When HfSe2 (1T octahedral layered, P-3m1) is measured, the band gap is 1.13 eV. According to LAK, cubic HfSe2 (hafnium diselenide) (space group No. 225) has a computed band gap of 0.00 eV.
According to LDA, gamma-Nb4N3 has a volume per atom of 11.4 Å3/atom.
According to PBE, tetragonal ordered HgSnSe0.5Te1.5 (space group No. 123) (at the lattice parameters of Pb2Sn2SeTe3) has a ⟨dNN⟩ of 3.148 angstrom and a Hg-site bond length averaged over the 6 nearest neighbours of 3.209 angstrom.
According to PBE+D3(BJ), tetragonal Ti2Pd3AlCl2 (space group No. 119) has a volumetric mass density of 5.813 g/cc, a ⟨dNN⟩ of 2.477 angstrom, a unit-cell parameter a of 3.377 angstrom, a lattice constant c of 25.70 angstrom and a Cl-site bond length averaged over the 4 nearest neighbours of 2.898 angstrom.
Measurements on ZrMn2 (P63/mmc) find a bulk modulus of 150 GPa (powder, high-pressure X-ray diffraction). At the PBEsol level, C15 ZrMn2 (space group Fd-3m) shows a bulk modulus of 200 GPa.
At the r²SCAN+D3(BJ) level, orthorhombic BePbCTe (space group No. 24) shows a density of states within about 0.2 eV of the Fermi energy of 0.362 states/eV per atom.
At the optB88-vdW level, tetragonal TiRuIrAl (space group No. 99) (remark: without LO-TO splitting) shows a highest optical phonon frequency at Γ of 395 cm⁻¹.
At the GFN1-xTB (tight binding) level, orthorhombic Ge5Si (space group No. 44) (+1.5% (001) biaxial strain, out-of-plane dimension fixed) shows a strain-induced change in total energy of 5.158 meV/atom and a half-trace of the in-plane stress tensor (compression negative) of 2.208 GPa.
According to optB88-vdW, hexagonal WMo2C3 (space group No. 187) (-2% uniaxial strain parallel to [1-100]) has a density of states within about 0.2 eV of the Fermi energy of 0.196 states/eV per atom.
Measurements on Bi (R-3m) find a volume of 35.38 Å³/atom (diffraction). According to LDA, cubic Bi (bismuth) (space group No. 225) has a volume per atom of 30.6 Å3/atom.
According to GFN1-xTB (tight binding), NbWMo2Se8 (space group P3m1) (at 4 GPa) has a computed band gap of 0.00 eV.
According to PET-OMat-S (machine-learned potential), orthorhombic TaTiCo6Al4 (space group No. 25) ((001) in-plane biaxial strain of -1%) has a volume per atom of 12.4 Å3/atom.
According to MACE-MPA-0 (machine-learned potential), cubic Pt2Co21B6 (space group No. 225) has an isotropic aggregate VP of 6.183 km/s, a transverse acoustic velocity vT in polycrystalline form of 3.102 km/s and a θD from the mean sound velocity of 479.5 K.
In experiments on unstrained TaN (phase not stated), the bulk modulus is 288 GPa. According to PBEsol, cubic TaN (tantalum nitride) (space group No. 225) (at the lattice parameters of ZrN) has a bulk modulus of 203 GPa.
According to r2SCAN, trigonal Al3P2As (space group No. 156) has a volume per atom of 21.3 Å3/atom.
According to PBE+D3(BJ), rhombohedral ordered Ge0.75Si0.25O2 (space group No. 148) (+1.6% strain along [1-100], no Poisson relaxation) has a hole effective mass mh* harmonically averaged over directions of 0.837 m0.
At the HSE06@PBE level, monoclinic InAl2N3 (space group No. 9) shows a computed band gap of 3.22 eV.
According to PBEsol, orthorhombic ordered Si3.5Ge1.5C2 (space group No. 44) ((001) in-plane biaxial strain of -2.4%) has a longest C bond length in the first coordination shell of 1.927 angstrom and a relative change in the (001) interplanar spacing of 2.247 %.
Measurements on Ir (Fm-3m) find a density of 22420 kg/m³ (fcc, 290 K) and a = 3.839 Å (293 K). At the PBE level, fcc iridium (space group No. 225) shows a volumetric mass density of 22.04 g/cc, a ⟨dNN⟩ of 2.736 angstrom, a unit-cell parameter a of 3.869 angstrom and an Ir-site bond length averaged over the 12 nearest neighbours of 2.736 angstrom.
When unstrained PbSe (Fm-3m) is measured, the band gap is 0.28 eV (300 K). According to GW (G0W0@PBEsol), rock-salt PbSe (space group Fm-3m) (+2% uniaxial strain along [110]) has a computed band gap of 0.57 eV.
According to r2SCAN, monoclinic KLaZrTiO6 (space group No. 10) (at a pressure of 4.5 GPa) has a volume per atom of 12.7 Å3/atom.
At the LDA level, cubic Ag3Al (space group No. 225) shows a density of states within about 0.2 eV of the Fermi energy of 0.254 states/eV per atom, a mean carrier speed at the Fermi energy of 13.72 10⁵ m/s, a c11 of 130.8 GPa, a c12 of 133.7 GPa and a c44 of 61.66 GPa.
At the LDA level, tetragonal RuCo2NiSi8 (space group No. 123) shows a volume per atom of 13.0 Å3/atom.
At the PBE+D3(BJ) level, AgInBr4 (space group P3m1) shows a formation energy per atom of -0.62 eV atom⁻¹.
At the MACE-MPA-0 (machine-learned potential) level, hexagonal CoCu (space group No. 187) ((10-10) in-plane biaxial strain of +2.25%) shows a strain-induced change in total energy of 7.884 meV/atom and a half-trace of the in-plane stress tensor (compression negative) of 4.787 GPa.
At the PBEsol level, trigonal Al3NPAs (space group No. 156) shows a formation energy per atom of -0.48 eV atom⁻¹.
In the lab, ZnAl2O4 (Fd-3m) shows a density of 4.5 g/cm³ and a = 8.085 Å (diffraction). At the PBEsol level, gahnite (zinc aluminate) shows a volumetric mass density of 4.598 g/cc, a ⟨dNN⟩ of 1.921 angstrom, a unit-cell parameter a of 8.091 angstrom and an Al-site bond length averaged over the 6 nearest neighbours of 1.917 angstrom.
At the PET-OMat-S (machine-learned potential) level, In3P2Sb (space group P3m1) shows a volume per atom of 29.6 Å3/atom.
According to r²SCAN+D3(BJ), monoclinic Cd3Al2SnO8 (space group No. 8) (remark: doubtful: it includes the strain energy of another functional's geometry) has a formation energy per atom of -2.06 eV atom⁻¹.
Measurements on unstrained AlP (F-43m) find a band gap of 2.45 eV (300 K). At the HSE06+D3(BJ) level, cubic aluminum phosphide (at the lattice parameters of GaP) shows a computed band gap of 2.28 eV.
At the PET-MAD-S 1.6 (machine-learned potential) level, NaSrP (space group P-62m) (+1% biaxial strain in the (0001) plane, other dimensions held) shows a strain-induced change in total energy of 1.445 meV/atom and a half-trace of the in-plane stress tensor (compression negative) of 0.897 GPa.
According to r²SCAN+rVV10, trigonal VSnS2Se2 (space group No. 156) has a density of states within about 0.2 eV of the Fermi energy of 0.363 states/eV per atom, a spin polarization ratio near the Fermi energy of 74.97 % and a maximum atom-resolved spin moment of 1.390 Bohr magnetons.